Computed values

Formula	Space group	System	Functional	Remark	Result	observed
YIn7	Fm-3m, No. 225	-	DFT-r2SCAN	-	bulk modulus 50 GPa	-
NbRu5	Cmmm, No. 65	-	DFT-r2SCAN	-	volume 14.3 Å³/atom	-
(112)-oriented Tm5Co2Au surface	I4/mcm, No. 140	-	DFT-r2SCAN	-	surface energy 1.20 J/m2	-
RaGa4O7	Pnma	-	DFT-r2SCAN	-	net moment 0.00 μB/atom	-
warwickite-type MgGaO(BO3)	-	-	strained cells' stresses (r2SCAN)	-	longitudinal modulus, as AMSET was given it 273 GPa	-
Li2MgGeO4	Pmn21, No. 31	-	TASK	-	calculated band gap 6.15 eV	band gap 5.47 eV (orthorhombic Pmn2_1, powder, 300 K, diffuse reflectance spectroscopy)
Ge3SiO8	P3221	-	Boltzmann equation in r2SCAN	-	share of the lattice thermal conductivity that is tunnelling between modes at 300 K by the Boltzmann equation in r2SCAN 10.00 %; ratio of the best direction's lattice thermal conductivity to the worst's at 300 K by the Boltzmann equation in r2SCAN 2.40; lattice thermal conductivity in its worst direction at 300 K by the Boltzmann equation in r2SCAN 3.62 W/(m K); mean width of the phonons, as a share of their frequency, in r2SCAN at 300 K 1.6 %; mean lattice thermal conductivity in r2SCAN at 300 K 5.31 W/(m K)	-
NiRh3O6	P2/m, No. 10	-	DFT-r2SCAN	-	density 7.21 g/cm³; energy above competing phases 62 meV/atom; cohesive energy 4.71 eV/atom; states at Fermi level 0.33 per eV per atom	-
CsPtHg3	Pm-3m	-	DFT-r2SCAN	-	bulk modulus 46 GPa	-
(310)-oriented HfAu surface	Pm-3m, No. 221	-	DFT-PBEsol	-	surface energy 1.86 J/m2	-
paraelectric SbSI	Pnma, No. 62	-	BSE on r2SCAN	-	linear dichroism of the S K edge 0.15 Mb; depth of the S K edge's first peak under the conduction band by the Bethe-Salpeter equation 0.2 eV	-
(105)-oriented Ba2LaO3 surface	Immm, No. 71	-	DFT-r2SCAN	-	surface energy 0.46 J/m2	-
Zr3RuO	Pnma, No. 62	-	isotropic Eliashberg theory in r2SCAN	-	superconducting temperature by isotropic Eliashberg theory 5.1 K	-
FeV2O6	C2/m	-	DFT-HSE06	the magnetic order is undecided	net moment 0.44 μB/atom	-
double perovskite Cs2KInF6	-	-	Boltzmann equation in r2SCAN	-	mean width of the phonons, as a share of their frequency, at 300 K by the Boltzmann equation in r2SCAN 35.77 %	-
Sr5Ge2Bi	I4/mcm, No. 140	-	DFT-r2SCAN	-	energy of formation -0.83 eV/atom	-
Hg2CdTe3	Cc, No. 9	-	Boltzmann equation in the hybrid HSE06	-	mean width of the phonons, as a share of their frequency, in HSE06 at 300 K 5.5 %	-
K2NaGaAs2	Ibam, No. 72	-	DFT-r2SCAN	-	density 3.25 g/cm³; energy above competing phases -47 meV/atom; cohesive energy 2.54 eV/atom	density 3.25 g/cm³ (X-ray density)
chalcopyrite-type BeSiP2	-	-	DFT-HSE06	-	lattice thermal conductivity along a at 300 K by the Boltzmann equation in HSE06 136.34 W/(m K); lattice thermal conductivity along b at 300 K by the Boltzmann equation in HSE06 136.34 W/(m K); lattice thermal conductivity along c at 300 K by the Boltzmann equation in HSE06 143.27 W/(m K); free path beyond which half of the heat is carried at 300 K by the Boltzmann equation in HSE06 796.8 nm; mean lattice thermal conductivity with one isotope of each element at 300 K by the Boltzmann equation in HSE06 141.17 W/(m K); share of the heat-carrying phonons' scattering that is by four-phonon collisions at 300 K by the Boltzmann equation in HSE06 5.3 %	-
(101)-oriented CuV2O6 surface	P-1, No. 2	-	DFT-r2SCAN	-	surface energy 0.44 J/m2	-
Ti3Au	Cmcm, No. 63	-	r2SCAN, for the best-conducting or the mean polarisation	above a zero of ε1 at 0.59 eV that is too damped to count	energy of the lowest plasmon for the best-conducting or the mean polarisation 13.63 eV	-
(001)-oriented Li5ReO5 surface	C2/m, No. 12	-	DFT-r2SCAN	may be polar	surface energy 0.80 J/m2	-
Sr8Bi4H2O	I4/mmm, No. 139	-	DFT-r2SCAN	-	density 5.75 g/cm³; energy above competing phases 3 meV/atom; cohesive energy 3.39 eV/atom	-
hcp Sc	P63/mmc	-	rev-vdW-DF2	-	volume 23.9 Å³/atom	volume 24.81 Å³/atom (diffraction)
GaPSe2S2	P21/c, No. 14	temperature: 300	Boltzmann equation in PET-MAD, on a structure that the potential relaxed and DFT didn't	-	mean lattice thermal conductivity at 300 K by the Boltzmann equation in a learned potential 1.52 W/(m K); lattice thermal conductivity in its best direction at 300 K by the Boltzmann equation in a learned potential 3.10 W/(m K); lattice thermal conductivity in its worst direction at 300 K by the Boltzmann equation in a learned potential 0.39 W/(m K); ratio of the best direction's lattice thermal conductivity to the worst's at 300 K by the Boltzmann equation in a learned potential 8.00; mean lattice thermal conductivity with one isotope of each element at 300 K by the Boltzmann equation in a learned potential 1.54 W/(m K); mean width of the phonons, as a share of their frequency, at 300 K by the Boltzmann equation in a learned potential 1.67 %	-
LaPtAu2	C2/c	(11-2) surface	DFT-r2SCAN	-	work function 3.57 eV	-
(01-18)-oriented Sc4AsSe3 surface	R-3m, No. 166	-	DFT-r2SCAN	-	work function 3.17 eV	-
NaSn4Se5	I4/m, No. 87	-	r2SCAN+rVV10, quasi-harmonic to first order	-	thermal pressure coefficient at 300 K by r2SCAN 4.16 MPa/K; mean Grüneisen parameter at 300 K by r2SCAN 2.63; mean linear thermal expansion at 300 K by r2SCAN 27.8 10⁻⁶/K	-
HfMoSb4	Cm	-	DFT (LDA)	-	shear modulus 70 GPa; Young's modulus 173 GPa	-
Mg2Sn2SbP3	C2, No. 5	-	r2SCAN+rVV10	-	energy of formation -0.33 eV/atom	-
Zr3Mo3P2N	P-62m	-	DFT-r2SCAN	-	energy of formation -0.76 eV/atom	-
Ca5Rh2	C2/c, No. 15	-	isotropic Eliashberg theory in r2SCAN	-	superconducting temperature by isotropic Eliashberg theory in r2SCAN, with any correction for spin-orbit coupling 0.0 K	-